Computed values

Q: What does PBEsol give for VHf3CN3 (I4mm, no. 107) (remark: not the ground state; without LO-TO splitting)?
A: The top zone-centre optical mode is 658 cm-1.

Q: What does PBEsol give for Ba4PoTe3 (Pm-3m, no. 221) (+2.4% biaxial (001) strain at constant perpendicular cell length) (remark: without LO-TO splitting)?
A: The top zone-centre optical mode is 100 cm-1.

In the lab, unstrained ZnS (F-43m) shows a highest zone-centre phonon of 277 cm⁻¹ (Raman scattering at room temperature).
Task: estimate the PBEsol result for 15R-ZnS (R3m) (+3.6% uniaxial strain along [11-20]) (remark: without LO-TO splitting).
Answer: top zone-centre optical mode 334 cm-1

Task: estimate the PET-OMat-S (machine-learned potential) result for Ti2Fe3P2 (R3m) (remark: without LO-TO splitting).
Answer: top zone-centre optical mode 360 cm-1

Task: estimate the PBEsol result for In2AuSrGe (I4mm, no. 107) (remark: without LO-TO splitting).
Answer: top zone-centre optical mode 205 cm-1

Task: estimate the PBEsol result for Al2In (R-3m, no. 166) (remark: without LO-TO splitting).
Answer: top zone-centre optical mode 242 cm-1

Q: What does PBEsol give for AlScYMg (F-43m, no. 216) (remark: without LO-TO splitting)?
A: The top zone-centre optical mode is 259 cm-1.

Q: What does HSE06+D3 give for GeH3Cl (Cmc2_1, no. 36) (remark: without LO-TO splitting)?
A: The top zone-centre optical mode is 2218 cm-1.

Q: What does r²SCAN give for Sr2SnS4 (P21/m) (remark: without LO-TO splitting)?
A: The top zone-centre optical mode is 383 cm-1.

Q: What does r²SCAN give for L12 Pt3Fe (Pm-3m, no. 221) (remark: not the ground state; without LO-TO splitting)?
A: The top zone-centre optical mode is 187 cm-1.

Task: estimate the r²SCAN result for ordered In0.2Ga0.8As (I-4, no. 82) (remark: without LO-TO splitting).
Answer: top zone-centre optical mode 261 cm-1

Q: What does PBEsol give for ordered Ta0.5Nb0.5PO5 (Amm2, no. 38) (remark: without LO-TO splitting)?
A: The top zone-centre optical mode is 1075 cm-1.

Task: estimate the PBEsol result for PtNi5 (P-6m2) (+0.75% biaxial strain in the (0001) plane) (remark: without LO-TO splitting).
Answer: top zone-centre optical mode 294 cm-1

Experiment gives unstrained Li2O (antifluorite, Fm-3m) a highest zone-centre phonon of 520 cm⁻¹ (powder, Raman spectroscopy).
Q: What does PBEsol give for anticotunnite Li2O (+0.5% strain applied along the [010] axis) (remark: without LO-TO splitting)?
A: The top zone-centre optical mode is 666 cm-1.

Q: What does HSE06 give for La2Pt2Zn (Immm) (remark: without LO-TO splitting)?
A: The top zone-centre optical mode is 167 cm-1.

Task: estimate the LDA result for Xe (P6_3/mmc, no. 194) (remark: without LO-TO splitting).
Answer: top zone-centre optical mode 52 cm-1

Q: What does HSE06 give for La3In2 (Immm) (remark: without LO-TO splitting)?
A: The top zone-centre optical mode is 148 cm-1.

When unstrained GaN (F-43m) is measured, the highest zone-centre phonon is 552 cm⁻¹.
Q: What does GFN1-xTB (tight binding) give for rock-salt GaN ((111) plane strained biaxially by -2%) (remark: without LO-TO splitting)?
A: The top zone-centre optical mode is 130 cm-1.

Q: What does HSE06 give for ordered Sr0.8Ca0.2S (I4/mmm, no. 139) (remark: without LO-TO splitting)?
A: The top zone-centre optical mode is 292 cm-1.

In experiments on unstrained NbYO4 (M fergusonite (monoclinic), C2/c), the highest zone-centre phonon is 815 cm⁻¹ (powder, Raman-active modes only, Raman spectroscopy).
Task: estimate the r2SCAN+D3(BJ) result for tetragonal NbYO4 (I4_1/a, no. 88) (-1.5% strain applied along the [001] axis) (remark: without LO-TO splitting).
Answer: top zone-centre optical mode 802 cm-1

Task: estimate the PET-OMat-S (machine-learned potential) result for antiperovskite Mn3InN (Pm-3m) (remark: without LO-TO splitting).
Answer: top zone-centre optical mode 492 cm-1

In the lab, unstrained MoCaO4 (I41/a) shows a highest zone-centre phonon of 877 cm⁻¹ (Raman spectroscopy).
Q: What does r²SCAN give for scheelite-type MoCaO4 (I4_1/a, no. 88) (+3% strain applied along the [110] axis) (remark: without LO-TO splitting)?
A: The top zone-centre optical mode is 891 cm-1.

Q: What does SevenNet-l3i5 (machine-learned potential) give for MgAgLa2 (Amm2, no. 38) (lattice fixed to that of Sr2AgMg) (remark: without LO-TO splitting)?
A: The top zone-centre optical mode is 158 cm-1.

Task: estimate the r²SCAN result for AcNaSbH (P-6m2, no. 187) (-1% strain applied along the [0001] axis) (remark: without LO-TO splitting).
Answer: top zone-centre optical mode 875 cm-1